Q: What does OFR2 give for NSc2 in No. 186 ((11-20) in-plane biaxial strain of +3.6%)?
A: The DOS within ~0.2 eV of EF is 0.810 states/eV per atom, the strain-induced change in total energy is 26.96 meV atom⁻¹ and the average of the two in-plane principal stresses (tension taken as positive) is 7.424 GPa.

Task: estimate the rVV10 result for AuCaLi in No. 44 (under an applied pressure of 3 GPa).
Answer: DOS within ~0.2 eV of EF 0.469 states/eV per atom

Q: What does LDA give for GePt5Si3 in No. 38 (lattice parameters set to Pt5PdSi3 values)?
A: The DOS within ~0.2 eV of EF is 0.344 states/eV per atom.

Task: estimate the PBEsol result for Au2Cu3In in P-62m.
Answer: DOS within ~0.2 eV of EF 0.335 states/eV per atom, direction-averaged Drude plasma frequency 7.563 eV, basal-plane Drude plasma energy ħω_p 7.224 eV, free-carrier plasma energy in the c direction 8.197 eV, directionally averaged resistivity–mean free path product 8.926 10⁻¹⁶ Ω m² and (ρλ)_ab 9.466 10⁻¹⁶ Ω m²

Task: estimate the LDA (VWN) result for ordered W0.4Mo0.6 in No. 166.
Answer: DOS within ~0.2 eV of EF 0.546 states/eV per atom

Task: estimate the r2SCAN result for Heusler TiCo2Al in Fm-3m (+1% uniaxial strain along [110]).
Answer: DOS within ~0.2 eV of EF 0.296 states/eV per atom, average Fermi velocity 4.518 10⁵ m/s, spin polarisation in the vicinity of the Fermi level 98.68 %, maximum site-projected spin moment 0.824 Bohr magnetons, strain-induced change in total energy 1.186 meV atom⁻¹ and stress along the uniaxial loading direction (positive for tension) 3.025 GPa
In the lab, unstrained TiCo2Al (Fm-3m) shows an ordered moment of 0.35 μB (for Co).

Task: estimate the r2SCAN result for L12 Ni3Fe in Pm-3m (-1.2% biaxial strain in the (001) plane).
Answer: DOS within ~0.2 eV of EF 0.587 states/eV per atom, average Fermi velocity 3.886 10⁵ m/s, spin polarisation in the vicinity of the Fermi level -55.25 %, maximum site-projected spin moment 3.200 Bohr magnetons, strain-induced change in total energy 2.998 meV atom⁻¹ and average of the two in-plane principal stresses (tension taken as positive) -3.705 GPa
Experiment gives unstrained Ni3Fe (Cu3Au type (L1_2), Pm-3m) an ordered moment of 2.97 μB (for Fe, 298 K, neutron diffraction and magnetization).

Q: What does LDA give for B2Mo in No. 141 (lattice parameters set to TaB2 values)?
A: The DOS within ~0.2 eV of EF is 0.467 states/eV per atom.

Task: estimate the OFR2 result for Nb in No. 70.
Answer: DOS within ~0.2 eV of EF 1.097 states/eV per atom and average Fermi velocity 5.663 10⁵ m/s

Task: estimate the r2SCAN-L result for CrIrTa2 in No. 123 ((001) in-plane biaxial strain of -1.2%).
Answer: DOS within ~0.2 eV of EF 0.676 states/eV per atom, average Fermi velocity 3.668 10⁵ m/s, strain-induced change in total energy 3.263 meV atom⁻¹ and average of the two in-plane principal stresses (tension taken as positive) -2.475 GPa

Q: What does PBEsol give for CoCuRuTa in No. 216?
A: The DOS within ~0.2 eV of EF is 1.301 states/eV per atom, the average Fermi velocity is 2.171 10⁵ m/s, the Hill shear modulus is 56.30 GPa, the polycrystalline Young's modulus (Hill) is 156.9 GPa, the single-crystal elastic constant C11 is 269.4 GPa and the single-crystal elastic constant C12 is 233.0 GPa.

Task: estimate the WC result for AlHfPd2 in No. 123.
Answer: DOS within ~0.2 eV of EF 0.673 states/eV per atom and average Fermi velocity 4.580 10⁵ m/s

Task: estimate the PBEsol result for CuLa2Si in No. 25 (lattice parameters set to La2CuAl values).
Answer: DOS within ~0.2 eV of EF 0.774 states/eV per atom, average Fermi velocity 2.357 10⁵ m/s, direction-averaged Drude plasma frequency 2.424 eV and directionally averaged resistivity–mean free path product 20.89 10⁻¹⁶ Ω m²

Q: What does PBEsol give for HfPdRhZn in No. 119?
A: The DOS within ~0.2 eV of EF is 0.315 states/eV per atom, the average Fermi velocity is 6.467 10⁵ m/s, the Hill shear modulus is 67.25 GPa, the polycrystalline Young's modulus (Hill) is 180.2 GPa, the single-crystal elastic constant C11 is 233.2 GPa and the single-crystal elastic constant C12 is 156.0 GPa.

Task: estimate the LDA (VWN) result for Pt in Fm-3m.
Answer: DOS within ~0.2 eV of EF 1.837 states/eV per atom, average Fermi velocity 4.220 10⁵ m/s, direction-averaged Drude plasma frequency 8.716 eV and directionally averaged resistivity–mean free path product 3.491 10⁻¹⁶ Ω m²
As measured, Pt (Fm-3m) has a plasma energy of 5.15 eV (fcc, optical).

Task: estimate the r2SCAN result for NSSc2 in No. 166.
Answer: DOS within ~0.2 eV of EF 0.347 states/eV per atom, average Fermi velocity 5.136 10⁵ m/s, direction-averaged Drude plasma frequency 4.341 eV, basal-plane Drude plasma energy ħω_p 4.751 eV, free-carrier plasma energy in the c direction 3.374 eV and directionally averaged resistivity–mean free path product 14.45 10⁻¹⁶ Ω m²